Computed values

Crystal; Space group; System; Theory; Remark; Result; experiment
PbGeI4; C2/m, no. 12; 2D sheet, 4-layer; rVV10; -; electron affinity χ 4.1 eV; -
SiBiTe3; R-3, no. 148; 2D sheet, 2-layer; sX-LDA; -; theoretical band gap 1.4 eV; bulk SiBiTe3 (R-3): band gap = 0.25 eV (infrared absorption edge)
Zr2Co2Al; Immm, no. 71; -; SevenNet-l3i5 (machine-learned potential); -; "Hill shear modulus 22.32 GPa; polycrystalline Young's modulus (Hill) 63.39 GPa; Poisson's ratio (Voigt–Reuss–Hill average) 0.420; longitudinal wave velocity of the polycrystalline aggregate 4.914 km/s; polycrystalline transverse sound velocity 1.824 km/s; Debye temperature from elastic wave velocities 243.6 K"; -
YC2; Fmmm, no. 69; -; DFT (PBEsol); -; "unit-cell edge length a 5.122 Å; length of lattice vector b 5.126 Å; lattice parameter c 6.151 Å; density 4.645 g/cc; average nearest-neighbor distance 1.676 Å; average distance d_avg from Y to the 10 nearest atoms 2.600 Å"; YC2 (CaC2 type, I4/mmm): density = 4.528 g/cm³
Ti2Pd3Te8Se2; P3m1, no. 156; point defect V_Te[0] (site 8 of 8), 45-atom supercell; rVV10; -; mean density of states in a window of roughly ±0.4 eV centred on E_F 0.658 states/eV per atom; -
Yb3Ag2HgGe3; Amm2, no. 38; -; r2SCAN meta-GGA; -; Debye temperature from elastic wave velocities 230.5 K; -
(110)-oriented RhPt surface; I4_1/amd, no. 141; slab thickness = 6.8 Å; rev-vdW-DF2; -; mean density of states in a window of roughly ±0.2 eV centred on E_F 1.760 states/eV per atom; -
CaLi4AsP; P2/m; -; DFT (PBEsol); -; average volume per atom 17 Å3/atom; -
NbW3Mo2C3; P3m1, no. 156; point defect Ti_Nb, site fraction 1/4; r2SCAN meta-GGA; -; "unit-cell edge length a 3.064 Å; lattice parameter c 14.03 Å; average distance from the impurity site to the 3 nearest atoms 2.121 Å; change in cell volume per atom -0.432 %"; -
HfZr2NbN4; R3m; (11-20) surface, 4.8 Å film; HSE03; doubtful: it includes the strain energy of another functional's geometry; surface energy γ 2.8 J/m2; -
MnSnSe4; P2/m, no. 10; 2D sheet, 1 monolayer; HSE06 hybrid DFT; doubtful: it includes the strain energy of another functional's geometry; formation enthalpy -0.4 eV per atom; -
(100)-oriented CaIrFeGe2 surface; I-4m2, no. 119; slab thickness = 4.1 Å; DFT (PBEsol); -; "mean density of states in a window of roughly ±0.2 eV centred on E_F 0.642 states/eV per atom; spin polarisation near the Fermi level -37.64 %; maximum local spin moment 2.415 μB"; -
(100)-oriented Zn5Se2Te3 surface; Imm2, no. 44; slab thickness = 6.3 Å; HSE12+SOC; -; theoretical lowest direct band-gap energy E_dir 2.877 eV; -
ScRhAs; Pnma; (001) surface, 3.7 Å film; DFT (PBEsol); -; mean density of states in a window of roughly ±0.2 eV centred on E_F 0.548 states/eV per atom; -
(110)-oriented Sc2IrAl surface; P4/mmm, no. 123; slab thickness = 9.3 Å; BEEF-vdW; -; workfunction 4.2 eV; -
CsIrS2; P63/mmc; neutral Cu interstitial, 32-atom cell, from the pure elements; PET-OMat-S (machine-learned potential); -; E_form 2.4 eV; -
CaNi3Si2; P6/mmm; Zn substituting for Si, 1 in 12; DFT (PBEsol); -; substitution energy E_sub 1.0 eV; -
NbCo3; -; (0001) thin film, approximately 14 Å thick, with Ir on the outermost Co sites; DFT (PBEsol); doubtful: the result may have an error that comes from the set-up or the analysis; distance from a substituent to the closest unsubstituted atom of the slab 2.547 Å; -
Ba2Cu2HfS5; C2/m; -; HISS; -; "theoretical lowest direct band-gap energy E_dir 1.654 eV; m_h* (harmonic average over directions) 0.550 m_0"; -
GdCrO3; Pnma; -; DFT (PBEsol); not the ground state; maximum local spin moment 6.877 μB; -
Nb6ZrV2Cr3; Cmmm; -; DFT (PBEsol); -; average volume per atom 15 Å3/atom; -
Y4ZnAl3; P4/mmm, no. 123; -; HSE06 hybrid DFT; -; "mean density of states in a window of roughly ±0.4 eV centred on E_F 0.361 states/eV per atom; Hill shear modulus 38.66 GPa; polycrystalline Young's modulus (Hill) 96.93 GPa; C11 92.88 GPa; C12 46.62 GPa; C13 58.04 GPa"; -
HfTiV3Mo2; C2/m, no. 12; -; r²SCAN+SOC; doubtful: it includes the strain energy of another functional's geometry; ΔE_mix vs. R-3m Ti2V3Mo2 and R-3m Hf2V3Mo2 3.238 meV/atom; -
Pb2CdSe2Te; P-3m1, no. 164; -; HSE06 hybrid DFT; -; average volume per atom 29 Å3/atom; -